Calculated properties

GGA-PBEsol run on BaSrTiSnO6 (space group I-4) finished: static εr = 45.3
GGA-PBE run on K₄Na₂Al₂As₃P (space group Cm, monoclinic) finished: static εr = 12.2
PBE+D3(BJ) run on SbAsO4 (space group P21/m) finished: static εr = 19.1
GGA-PBE run on LiPSe₂ (space group Cc, monoclinic) (remark: doubtful) finished: static εr = 13.6
GGA-PBE run on Zn₂SiGeP₄ (space group I4̄, tetragonal) finished: static εr = 13.2
GGA-PBEsol run on AlN (aluminum nitride) (space group F4̄3m, cubic) finished: static εr = 8.4 [expt.: AlN (F-43m): static permittivity = 8.07 (film, from the ellipsometric dielectric function)]
GGA-PBE run on Ba₄TiSn₃O₁₂ (space group Im3̄m, cubic) finished: static εr = 45.5
GGA-PBE run on Cs₂Rb₃KBr₆ (space group Cmmm, orthorhombic) finished: static εr = 11.8
GGA-PBEsol run on InGa₂AlP₄ (space group Amm2, orthorhombic) finished: static εr = 12.6
GGA-PBEsol run on Zn4Se3S (space group P-43m) finished: static εr = 10.0
GGA-PBEsol run on Li₂Zn₃Te₄ (space group P4̄3m, cubic) finished: static εr = 10.7
GGA-PBE run on ZnAlInSe₄ (space group I4̄, tetragonal) finished: static εr = 10.5
GGA-PBE run on ScGa₃O₆ (space group R3, rhombohedral) finished: static εr = 18.2
GGA-PBEsol run on Sc2InGaO6 (space group P-3m1) finished: static εr = 26.0
GGA-PBEsol run on MgCd2ZnTe4 (space group I-4) (remark: doubtful) finished: static εr = 10.6
GGA-PBEsol run on ScInGa₂O₆ (space group P3̄m1, trigonal) finished: static εr = 17.9
GGA-PBE run on ordered Mg₀.₇₅Zn₀.₂₅Se (space group P4̄3m, cubic) finished: static εr = 8.1
GGA-PBE run on Hf₂TiSi₃C₆ (space group P31m, trigonal) (remark: doubtful) finished: static εr = 19.1
GGA-PBEsol run on InAlO₃ (space group R3c, rhombohedral) finished: static εr = 13.2
GGA-PBEsol run on MgZnSe2 (space group P3m1) finished: static εr = 8.8
GGA-PBE run on La₂BiAlO₆ (space group R3̄, rhombohedral) finished: static εr = 36.9
GGA-PBEsol run on SnGeSi2O8 (space group P-1) finished: static εr = 14.2
GGA-PBEsol run on fluorite-type strontium chloride finished: static εr = 7.8 [expt.: static permittivity = 9.2 (fluorite, 298 K)]
PBE+D3(BJ) run on InSbSTe₂ (space group R3m, rhombohedral) (remark: doubtful) finished: static εr = 105.5
GGA-PBE run on CaReH₉ (space group P6₃/mmc, hexagonal) finished: static εr = 27.4
PBE+D3(BJ) run on Bi₃SbO₄Br₄ (space group I4mm, tetragonal) finished: static εr = 55.3
GGA-PBE run on TiSi2C3 (space group P63mc) (remark: doubtful) finished: static εr = 16.6
GGA-PBE run on Li₂MgC₂O₆ (space group R3̄, rhombohedral) finished: static εr = 8.2
GGA-PBEsol run on zinc-blende germanium carbide finished: static εr = 11.0
GGA-PBEsol run on rock-salt silver(I) bromide (space group Fm3̄m, cubic) finished: static εr = 13.6 [expt.: static permittivity = 12.2 (293 K)]
GGA-PBEsol run on HfZrGeSiO₈ (space group I4̄, tetragonal) finished: static εr = 16.6
r2SCAN meta-GGA run on ordered Cs₀.₂₅Rb₀.₇₅F (space group Pm3̄m, cubic) finished: static εr = 7.3